DFT results

| Crystal | Space group | Method | Result | observed |
|---|---|---|---|---|
| K4Nb2S11 (potassium niobium sulfide) | Pca21 | B3LYP | cell parameter a 13.726 Å; lattice parameter b 7.625 Å; c-axis lattice parameter 18.808 Å | a = 13.107, b = 7.471, c = 17.966 Å (293 K, diffraction, on the paper's own axes) |
| CuFeS2 (copper iron sulfide) | I-42d | r2SCANh | cell parameter a 5.286 Å; c-axis lattice parameter 10.448 Å | a = 5.289, c = 10.423 Å (chalcopyrite) |
| cryolite-type potassium hexafluoroyttrate | P21/c | LDA | cell parameter a 6.127 Å; lattice parameter b 6.409 Å; c-axis lattice parameter 10.447 Å; angle between the a and c axes 123.92 degrees | a = 6.338, b = 6.543 Å (single crystal, single-crystal X-ray diffraction, on the paper's own axes) |
| rock salt calcium sulfide | - | vdW-DF-cx | cell parameter a 5.644 Å | a = 5.7 Å (rock salt) |
| Heusler Ru2MnSi | Fm-3m | optB88-vdW | cell parameter a 5.915 Å | a = 5.887 Å (powder) |
| B2 thallium chloride | - | PBE | cell parameter a 3.900 Å | a = 3.842 Å |
| K3NaSn3Se8 (potassium sodium tin selenide) | P4/nbm | RPBE | cell parameter a 8.736 Å; c-axis lattice parameter 14.153 Å | - |
| Tm-Au compound TmAu3 | Pmmn | r²SCAN | cell parameter a 4.966 Å; lattice parameter b 6.070 Å; c-axis lattice parameter 5.083 Å | a = 5.068, b = 6.03, c = 4.93 Å (diffraction, on the paper's own axes) |
| CeB6 | Pm-3m | BLYP | cell parameter a 4.155 Å | a = 4.14 Å (CaB6 type (D21)) |
| CaZn2N2 | P-3m1 | r²SCAN | cell parameter a 3.445 Å; c-axis lattice parameter 5.976 Å | a = 3.464, c = 6.01 Å (powder X-ray diffraction) |
| ZrSnS3 | Pnma | PBE0 | cell parameter a 9.491 Å; lattice parameter b 3.729 Å; c-axis lattice parameter 14.284 Å | a = 9.188, b = 3.717, c = 13.839 Å (295 K, diffraction, on the paper's own axes) |
| Nd3Ga3Ge2O10S3 | P-62c | rev-vdW-DF2 | cell parameter a 10.080 Å; c-axis lattice parameter 7.360 Å | a = 10.016, c = 7.337 Å (hexagonal, single crystal) |
| YAG (YAG) | Ia-3d | r2SCAN+D3 | cell parameter a 11.976 Å | a = 12.005 Å (single crystal, undoped, X-ray diffraction) |
| Ba4Ru3O10 (barium ruthenium oxide) | Cmce | LDA | cell parameter a 5.631 Å; lattice parameter b 13.114 Å; c-axis lattice parameter 12.773 Å | a = 5.782, b = 13.279, c = 13.088 Å (300 K, neutron powder diffraction, on the paper's own axes) |
| monoclinic B2S3 | P21/c | LAK | cell parameter a 4.115 Å; lattice parameter b 10.799 Å; c-axis lattice parameter 18.862 Å; angle between the a and c axes 96.96 degrees | - |
| Ba2ZrS4 (barium zirconium sulfide) | I4/mmm | BEEF-vdW | cell parameter a 5.003 Å; c-axis lattice parameter 15.915 Å | a = 4.854, c = 15.911 Å (single crystal, 100 K, single-crystal X-ray diffraction) |